Simulation summary

SiGe3O8 [Immm] by SevenNet-l3i5 (machine-learned potential) → mean atomic volume 9 Å3/atom
MoCrSb4 [P2], -2% (010) biaxial strain by PBE → mean atomic volume 23 Å3/atom
TaSbSe5 [I4mm] by PBE → mean atomic volume 49 Å3/atom
Ta3AlC2 [P63/mmc], -1% (0001) biaxial strain by PET-OMAD-S (machine-learned potential) → mean atomic volume 13 Å3/atom; vs experimental value: unstrained Ta3AlC2 (P63/mmc): volume = 13.32 Å³/atom (293 K, diffraction)
Zn4SeTe3 [P4mm] by LDA → mean atomic volume 25 Å3/atom
ZrHfCN [R3m] by PET-OMAD-S (machine-learned potential) → mean atomic volume 12 Å3/atom
Sn4Ge3C [P-43m] by PET-MAD-S 1.6 (machine-learned potential) → mean atomic volume 25 Å3/atom
hcp Pd [P63/mmc] by r²SCAN → mean atomic volume 15 Å3/atom; vs experimental value: Pd (Fm-3m): volume = 14.71 Å³/atom (diffraction)
europium titanate (EuTiO3) [Pm-3m] by PET-OMat-S (machine-learned potential) → mean atomic volume 12 Å3/atom; vs experimental value: volume = 11.91 Å³/atom (diffraction)
InSbNi2O6 [R3], -2% biaxial strain in the (0001) plane by MACE-MPA-0 (machine-learned potential) → mean atomic volume 11 Å3/atom
InNbO4 [I41md], at 15 GPa by PBEsol → mean atomic volume 11 Å3/atom; vs experimental value: InNbO4 (P2/c) at ambient pressure: volume = 11.96 Å³/atom (diffraction)
zinc-blende gallium antimonide, +2% (001) biaxial strain by PBEsol → mean atomic volume 29 Å3/atom
W3MoRu2 [Amm2], under an applied pressure of 16 GPa by SCAN → mean atomic volume 14 Å3/atom
CuAsBr4 [C2/m], under an applied pressure of 1 GPa by PBE+D3 → mean atomic volume 25 Å3/atom
CoPd3GeSi3 [Pm], -1% (001) biaxial strain by PBE → mean atomic volume 15 Å3/atom
Ru3Co5 [Pmm2], +3% (010) biaxial strain by LDA → mean atomic volume 12 Å3/atom
Heusler MnNi2Al, +3% [001] uniaxial strain by PBEsol → mean atomic volume 12 Å3/atom
SrCaV2O6 [P4/mmm] by SevenNet-0 (machine-learned potential) → mean atomic volume 12 Å3/atom
Pb2TiAsO6 [Fm-3m], under an applied pressure of 4 GPa by MACE-MPA-0 (machine-learned potential) → mean atomic volume 12 Å3/atom
Ge2Ga2S5 [P-3m1] by LDA → mean atomic volume 18 Å3/atom
O3-sodium cobalt oxide [R-3m] by PBE → mean atomic volume 10 Å3/atom
WSnS4 [Imma], -3% (001) biaxial strain by MACE-MPA-0 (machine-learned potential) → mean atomic volume 21 Å3/atom
InGa3Sb4 [P3m1] by PBE → mean atomic volume 32 Å3/atom
HfZrSn2S8 [C2/m], -0.5% [010] uniaxial strain by MACE-MPA-0+D3(BJ) (machine-learned potential) → mean atomic volume 23 Å3/atom